First-principles data

- Pu1 Sb1 (No. 225), biaxial ε$_∥$ = +2.25%, (001) plane: GGA-PBEsol mean atomic volume 30.1 Å^3/atom; vs measured: unstrained Pu1 Sb1 (Fm-3m): volume = 30.15 Å³/atom (diffraction)
- C1 Fe2 (No. 140): BLYP net magnetization 1.17 μ_B/atom; vs measured: C1 Fe2 (χ, C2/c): saturation moment per atom = 1.17 μB
- U4ReOsAl6 (P-3m1), +1.5% uniaxial strain along [0001]: GGA-PBEsol calculated VBM–CBM gap 0.00 eV
- Al1 Co1 Ni1 (No. 156): vdW-DF-cx density of states N(E) averaged over approximately E$_F$ ± 0.2 eV 1.009 states/eV per atom, spin polarization near E$_F$ -50.16 %, maximum local spin moment 1.640 μ_B